First-principles data

According to DFT-PBEsol, CaHgGeSb2 (space group P-6m2) (-1.6% biaxial strain in the (0001) plane) has an electronic density of states near the Fermi level (within about 0.2 eV) of 0.507 states/eV per atom. At the DFT-PBE level, CuBiOTe (space group P4/nmm) (-1% biaxial strain in the (001) plane) shows an average volume per atom of 20 Å³/atom. At the MACE-MPA-0 (machine-learned potential) level, Be3ZnO4 (space group Amm2) (+1.5% uniaxial strain along [010]) (remark: without LO-TO splitting) shows a highest-frequency Γ mode without LO–TO splitting of 871 cm⁻¹. According to DFT-PBE, NbVO5 (space group Cm) (-1.5% biaxial strain in the (001) plane) has a strain energy per atom of 5.456 meV/atom and a mean in-plane stress σ∥ (positive = tensile) of -4.221 GPa. According to DFT-PBE, T′-Pr2CuO4 (+1.6% biaxial strain in the (001) plane) has a strain perpendicular to the (001) plane of -0.816 %. At the DFT (r2SCAN) level, ZrWAlC (space group P-3m1) (P3m1 order with 0% unlike pairs) shows a ρ_calc of 8.606 g cm⁻³ and a mean nearest-neighbour (NN) spacing of 2.348 Å. According to MS2, cubic LaAlO3 (space group Pm-3m) (-1% uniaxial strain along [001]) has a calculated minimum direct band gap of 3.725 eV. As measured, unstrained LaAlO3 (R-3c) has a band gap of 5.6 eV (single crystal, optical measurement). At the rev-vdW-DF2 level, InScPI (space group P4mm) (at 1.5 GPa) shows an average volume per atom of 28 Å³/atom. At the vdW-DF-cx level, full-Heusler MoCo2Ge shows a calculated band-gap energy of 0.0 eV. According to DFT-PBEsol, rock-salt SnTe has a ρ_calc of 6.579 g cm⁻³, a mean nearest-neighbour (NN) spacing of 3.144 Å, an a of 6.289 Å and a mean Sn-site bond distance (CN = 6) of 3.144 Å. Experimentally, it has a density of 6.5 g/cm³ and a = 6.327 Å (NaCl type, tin-saturated). According to DFT (LDA), NiAl7 (space group I4/mmm) (remark: without LO-TO splitting) has a highest-frequency Γ mode without LO–TO splitting of 379 cm⁻¹. At the DFT-PBE level, ordered Zr0.5Ti0.5O2 (space group P2_1) (+3% uniaxial strain along [010]) shows a calculated minimum direct band gap of 2.555 eV. Experiment gives unstrained Zr0.5Ti0.5O2 (alloy, Pbcn) a band gap of 3.65 eV (diffuse reflectance at room temperature). According to GW (G0W0 from PBE), w-BN (space group P6_3mc) (+1.5% biaxial strain in the (0001) plane, other dimensions held) has a calculated band-gap energy of 6.9 eV. As measured, unstrained BN (adamantine) has a band gap of 6.5 eV (300 K). According to rev-vdW-DF2, WMo3Te8 (space group Pm) has an average volume per atom of 27 Å³/atom. At the PET-OMat-S+D3(BJ) (machine-learned potential) level, Zn4TeSe2S (space group P-42m) shows a lowest optical phonon frequency at Γ (imaginary shown as negative) of 60.82 cm⁻¹. According to MS2, NiCuAl2 (space group Imm2) (+1% uniaxial strain along [001]) has a calculated band-gap energy of 0.0 eV. At the MACE-MPA-0 (machine-learned potential) level, cubic Laves phase NbCo2 shows an average volume per atom of 13 Å³/atom. Measurements on it find a volume of 12.95 Å³/atom (diffraction). At the PBE+D3(BJ) level, ordered AlSe0.625S0.375 (space group P3m1) shows a directionally averaged hole effective mass (harmonic mean) of 0.488 mₑ. According to DFT-PBE, Sr2HfZrO6 (space group I4/m) has an electron band mass of 0.67 mₑ. According to DFT (LDA), ordered Sn0.5Ge0.5Se (space group Pmc2_1) (+0.5% biaxial strain in the (001) plane) (remark: doubtful) has an electron band mass of 0.27 mₑ. According to DFT (r2SCAN), ordered Al0.75In0.25N (space group Cm) (-0.75% uniaxial strain along [010]) has an average volume per atom of 12 Å³/atom. According to DFT (LDA), MnCo (space group P-6m2) has an average volume per atom of 10 Å³/atom. At the PBE+D3(BJ) level, Au4Ga4S3Se5 (space group P3m1) shows an average volume per atom of 25 Å³/atom. At the DFT-PBEsol level, MgGeN2 (space group R-3m) shows a static relative permittivity of 22. According to DFT-PBE, Co2Au (space group I4/mmm) has a net magnetization of 1.1 Bohr magnetons per atom. According to optB86b-vdW, ordered NbSe1.25Te0.75 (space group P3m1) (remark: doubtful) has an electronic density of states near the Fermi level (within about 0.4 eV) of 0.782 states/eV per atom. At the r2SCAN+rVV10 level, orthorhombic WTe2 shows an electronic density of states near the Fermi level (within about 0.4 eV) of 0.224 states/eV per atom. According to WC, ordered Ga0.5Al0.5Sb (space group P3m1) has a formation energy of -0.1 eV per atom. According to DFT (r2SCAN), Ta5Nb (space group P2/m) (+1.5% biaxial strain in the (001) plane) has an electronic density of states near the Fermi level (within about 0.2 eV) of 1.266 states/eV per atom, a strain energy per atom of 6.702 meV/atom and a mean in-plane stress σ∥ (positive = tensile) of 3.818 GPa. According to PET-OMat-S (machine-learned potential), ordered Sn0.1Si0.4Ge0.5 (space group I-4) (-1.6% uniaxial strain along [001]) has a strain energy per atom of 1.662 meV/atom and a longitudinal stress in uniaxial tension (+) or compression (−) of -1.392 GPa. According to vdW-DF-C09, beta′-CdAg has an incompressibility of 103 GPa. At the DFT (LDA) level, GeBi2Te4 (space group I-4m2) shows an average volume per atom of 32 Å³/atom. In experiments on GeBi2Te4 (R-3m), the volume is 29.61 Å³/atom (diffraction).